{"formula": "wurtzite InP", "sg": "P6₃mc", "experiment": "InP (P63mc): band gap = 1.42 eV (nanostructure, 300 K, photoluminescence)", "xc": "PBE0@PBE", "calculated band-gap energy [eV]": 2.02}
{"formula": "tetragonal yttrium scandium indium nitride (YScInN₃)", "sg": "I4mm", "case": "under biaxial strain of -3% in the (100) plane", "xc": "GW (G₀W₀@PBEsol)", "calculated band-gap energy [eV]": 1.27}
{"formula": "monoclinic titanium oxide (TiO₂)", "sg": "P2₁/c", "case": "in the unit cell of HfO₂", "experiment": "unstrained TiO2 (tetragonal): band gap = 3.05 eV", "xc": "DFT (PBE)", "calculated band-gap energy [eV]": 2.46}
{"formula": "CdZn3STe3", "sg": "Pm", "case": "+1% biaxial strain in the (001) plane", "xc": "HSE06@PBE", "calculated band-gap energy [eV]": 1.51}
{"formula": "monoclinic Mn-Co-Cu-Al compound Mn₃CoCu₂Al₆", "sg": "P2/m", "case": "under an applied pressure of 4.5 GPa", "xc": "DFT (PBE)", "calculated band-gap energy [eV]": 0.00}
{"formula": "NbS2I2", "case": "sheet", "xc": "HSE06@PBE", "calculated band-gap energy [eV]": 2.37}
{"formula": "hexagonal scandium gallium oxide (ScGaO₃)", "sg": "P6₃/mmc", "xc": "DFT-LDA", "calculated band-gap energy [eV]": 2.81}
{"formula": "rhombohedral cobalt nickel silicide (CoNiSi₄)", "sg": "R3̄m", "xc": "LDA (VWN)", "calculated band-gap energy [eV]": 0.00}
{"formula": "trigonal GeBiGa₃Te₇", "sg": "P3m1", "case": "ε_biax = +1.5% in the (0001) plane, all other strains zero", "xc": "DFT (PBEsol)", "calculated band-gap energy [eV]": 0.00}
{"formula": "tetragonal copper indium selenide (CuInSe₂)", "sg": "I4̄2d", "case": "in the unit cell of CuInS₂", "experiment": "unstrained CuInSe2 (chalcopyrite, I-42d): band gap = 1.02 eV (approximate)", "xc": "DFT (PBEsol)", "remark": "doubtful: the gap is so narrow that the bands may be crossed or inverted", "calculated band-gap energy [eV]": 0.02}
{"formula": "hexagonal Al-Ir compound Al₃Ir", "sg": "P6₃/mmc", "xc": "r2SCAN meta-GGA", "calculated band-gap energy [eV]": 0.00}
{"formula": "HfTi2SiO8", "sg": "Pm", "case": "+3% uniaxial strain along [010]", "xc": "DFT (PBE)", "calculated band-gap energy [eV]": 1.82}
{"formula": "rhombohedral magnesium zinc sulfide (Mg₂Zn₃S₅)", "sg": "R3m", "case": "under biaxial strain of -3% in the (0001) plane", "xc": "DFT (PBE)", "calculated band-gap energy [eV]": 2.34}
{"formula": "hexagonal WSSe", "sg": "P6̄m2", "case": "under biaxial strain of -3% in the (0001) plane", "experiment": "WSSe (P3m1): optical gap = 1.89 eV (film, 1 layer, 4 K, reflectance contrast and photoluminescence)", "xc": "GFN1-xTB (tight binding)", "calculated band-gap energy [eV]": 1.12}
{"formula": "tetragonal lead hafnium zirconium oxide (Pb₃HfZr₂O₉)", "sg": "P4/mmm", "case": "in the unit cell of Ba₃HfZr₂O₉", "xc": "HSE06@PBE", "calculated band-gap energy [eV]": 3.34}
{"formula": "Pb2SnTiO6", "sg": "Fm-3m", "case": "at 3 GPa", "xc": "HSE06 hybrid DFT", "calculated band-gap energy [eV]": 4.27}